DFT results

Ni3CdBiS2 in R-3m | PBEsol | ρph(300 K) along the most conductive axis: 17.67 micro-ohm cm | ratio of the resistivity along the least conductive direction to that along the most conductive: 8.50 | resistivity due to phonon scattering at 77 K, calculated with Ziman's formula: 4.32 micro-ohm cm | temperature coefficient of the phonon-limited resistivity at 300 K: 0.36 % per K | electron momentum relaxation time at 300 K (Drude model): 16.1 fs | ħω_p (PBEsol): 3.48 eV
Pb2RaF6 in P-3m1 | HSE06 | calculated electronic band gap: 6.07 eV
Cu2CdGeS4 in I-42m | r2SCAN | volume per atom: 19.8 Å³/atom; vs experiment: Cu2CdGeS4 (Pmn21): volume 19.85 Å³/atom (diffraction)
Cu3K3P2 in R-3m, temperature: 300, carriers: electrons, doping: 19 | r2SCAN | AMSET electron mobility along the second-best axis at 300 K: 44 cm² V⁻¹ s⁻¹ | ratio of POP to total scattering rate for electrons in the pristine crystal at T = 300 K: 98 % | intrinsic electron–polar-phonon scattering rate at 300 K: 104.8 per ps | n-type electrical conductivity from AMSET at a carrier density of 10¹⁹ cm⁻³ and T = 300 K: 112 S/cm | CBM deformation potential E_def: 1.1 eV | ε∞ used in AMSET: 6.7